First-principles data

Within PBE+U, triclinic MnZn7Ge4O16 (space group P-1) is found to have a maximum local spin moment of 4.630 μB.

CrFe3O6 (space group R3) (+2% biaxial strain in the (0001) plane) was studied in DFT (r2SCAN), where its maximum local spin moment equals 3.968 μB.

orthorhombic vanadium oxymonochloride (VOCl) (space group Pmmn) (biaxially strained by +2.25% in the (001) plane) was studied in r2SCAN+D3(BJ), where its maximum local spin moment equals 1.544 μB, its ΔE vs. the undeformed cell equals 10.01 meV/atom and its ⟨σ∥⟩ (tension positive) equals 4.305 GPa. Experimentally, unstrained VOCl (Pmmn) has an ordered moment of 1.3 μB (for V, 2 K, neutron powder diffraction).

Within hybrid DFT (HSE06), a sheet of VOBr is found to have a maximum local spin moment of 1.518 μB.

Within PBE+U, Sr4CoWO8 (space group Cmmm) is found to have a maximum local spin moment of 2.710 μB.

Within DFT-LDA, monoclinic manganese bismuth telluride MnBiTe3 (space group C2/m) is found to have a maximum local spin moment of 3.316 μB.

monoclinic chromous iodide (CrI2) (space group P21) (-2% axial strain in the [100] direction) was studied in PBE+D3(BJ), where its maximum local spin moment equals 3.378 μB, its ΔE vs. the undeformed cell equals 2.466 meV/atom and its uniaxial stress σ (positive in tension) equals -1.198 GPa. Measurements on unstrained CrI2 (Cmc21) find an ordered moment of 2.95 μB (for Cr, 8 K, time-of-flight neutron powder diffraction).

Within hybrid DFT (HSE06), double perovskite Ba2NiMoO6 (P = 4 GPa) is found to have a maximum local spin moment of 1.738 μB. Experimentally, Ba2NiMoO6 (Fm-3m) at ambient pressure has an ordered moment of 2.04 μB (for Ni, neutron powder diffraction).

rhombohedral Gd-Ru-Au compound Gd3RuAu5 (space group R-3) was studied in PBE+U, where its maximum local spin moment equals 6.930 μB.

tetragonal VHfZrNbO8 (space group I-4) (P = 6 GPa) was studied in DFT (r2SCAN), where its maximum local spin moment equals 1.486 μB.

Within DFT (PBE), alpha-bismuth iron oxide (P = 3 GPa) is found to have a maximum local spin moment of 3.673 μB. Measurements on BiFeO3 (rhombohedrally distorted perovskite, R3c) at ambient pressure find an ordered moment of 4.11 μB (single crystal, for Fe).

TiReS3Se (space group P3m1) was studied in PBE+D3(BJ), where its maximum local spin moment equals 0.260 μB.

Within DFT (PBE), Y3CrB7 (space group Cmcm) is found to have a maximum local spin moment of 1.090 μB.

Within PBE+U, cubic Eu-Zn-Ga compound EuZnGa3 (space group Pm-3m) is found to have a maximum local spin moment of 6.710 μB.

alpha-NaMnO2 (space group C2/m) was studied in DFT (PBE) (remark: not the ground state), where its maximum local spin moment equals 3.613 μB. Measurements on NaMnO2 (C2/m) find an ordered moment of 2.92 μB (for Mn).

rutile iron difluoride (+3.38% shear deformation between [110] and [001]) was studied in r2SCAN+rVV10, where its maximum local spin moment equals 3.408 μB. In experiments on unstrained FeF2 (rutile, P42/mnm), the ordered moment is 4.05 μB (powder, for Fe, neutron diffraction).

Within PBE+U, rhombohedral calcium lead vanadium oxide Ca2PbV2O8 (space group R3m) is found to have a maximum local spin moment of 0.000 μB.

Within PBE+U, orthorhombic potassium vanadium indium fluoride KV2InF10 (space group Pmma) is found to have a maximum local spin moment of 1.900 μB.

Within PBE+U, monoclinic Li4VO4F (space group Cc) is found to have a maximum local spin moment of 0.000 μB.

Within DFT (PBE), double perovskite LiLa2RuO6 ((010)-plane biaxial strain: -2.25%, cell clamped out of plane) is found to have a maximum local spin moment of 1.445 μB, a ΔE vs. the undeformed cell of 11.56 meV/atom and a ⟨σ∥⟩ (tension positive) of -6.734 GPa. Measurements on unstrained LiLa2RuO6 (P21/c) find an ordered moment of 2.2 μB (for Ru, give or take 0.2, by neutron diffraction).

orthorhombic manganese tin sulfide Mn2SnS4 (space group Cmmm) was studied in DFT (r2SCAN), where its maximum local spin moment equals 4.294 μB.

CdNiCl4 (space group C2/m) (-1.2% uniaxial strain along [010]) was studied in DFT-LDA, where its maximum local spin moment equals 1.374 μB, its ΔE vs. the undeformed cell equals 0.647 meV/atom and its uniaxial stress σ (positive in tension) equals -0.891 GPa.

cubic manganese mercury telluride Mn3HgTe4 (space group P-43m) (P = 2 GPa) was studied in PW91, where its maximum local spin moment equals 4.091 μB.

tetragonal Zr-Mn-In compound ZrMn9In2 (space group P4/mbm) was studied in DFT (PBE), where its maximum local spin moment equals 2.200 μB.

monoclinic hafnium vanadium oxide HfVO4 (space group Pc) was studied in hybrid DFT (HSE06), where its maximum local spin moment equals 1.001 μB.

trigonal sodium magnesium iron fluoride NaMgFeF6 (space group P-31c) was studied in DFT (r2SCAN), where its maximum local spin moment equals 4.290 μB.

Within DFT (PBE), cubic barium indium rhenium oxide Ba2InReO6 (space group Fm-3m) (remark: doubtful) is found to have a maximum local spin moment of 0.906 μB.

tetragonal cesium cobalt bromide Cs3CoBr5 (space group I4/mcm) (biaxially strained by -1% in the (001) plane) was studied in DFT (PBE), where its maximum local spin moment equals 2.373 μB, its ΔE vs. the undeformed cell equals 0.277 meV/atom and its ⟨σ∥⟩ (tension positive) equals -0.135 GPa.

Within PBE+U, cubic magnesium iron oxide MgFe6O8 (space group Fm-3m) is found to have a maximum local spin moment of 3.610 μB.

orthorhombic potassium iron chloride KFeCl3 (space group Pnma) (biaxially strained by -1.5% in the (010) plane) was studied in DFT (PBEsol), where its maximum local spin moment equals 3.384 μB, its ΔE vs. the undeformed cell equals 2.171 meV/atom and its ⟨σ∥⟩ (tension positive) equals -0.365 GPa. Experiment gives unstrained KFeCl3 (Pnma) an ordered moment of 4.1 μB (for Fe, 4.2 K, neutron diffraction).

Within HSE03, a freestanding sheet of Mn2AsPS6 is found to have a maximum local spin moment of 2.178 μB.

triclinic Re2Se4Cl5 (space group P1) was studied in TASK, where its maximum local spin moment equals 1.040 μB.